First-principles data

- cyanospinel dipotassium tetracyanozincate: revTPSS ΔH_f -0.1 eV per atom [measured: formation enthalpy -100 kJ/mol (298 K)]
- Na2MnGe2Se6 (I4/mcm): HSEsol ΔH_f -0.8 eV per atom
- wurtz-kesterite Li₂ZnSnSe₄: HSE06+D3 ΔH_f -0.9 eV per atom
- α-BIBO: r2SCANh ΔH_f -2.3 eV per atom
- disodium trititanate (P2₁/m, no. 11): PET-OMATPES (a learned potential that was trained on r2SCAN), at its own relaxed structure and not DFT's ΔH_f -3.0 eV per atom [measured: formation enthalpy -3479.8 kJ/mol (monoclinic, 298.15 K)]
- Zr₅Sn₃ (P6₃/mcm, no. 193): PET-OMat (a learned potential that was trained on PBE), at its own relaxed structure and not DFT's ΔH_f -0.6 eV per atom [measured: formation enthalpy -569.6 kJ/mol (direct synthesis calorimetry)]
- Ba₄Ge₃S₉Cl₂ (P6₃, no. 173): r2SCAN+D4 ΔH_f -1.6 eV per atom
- lanthanum nickel dicarbide (Amm2, no. 38): MS2 ΔH_f -0.2 eV per atom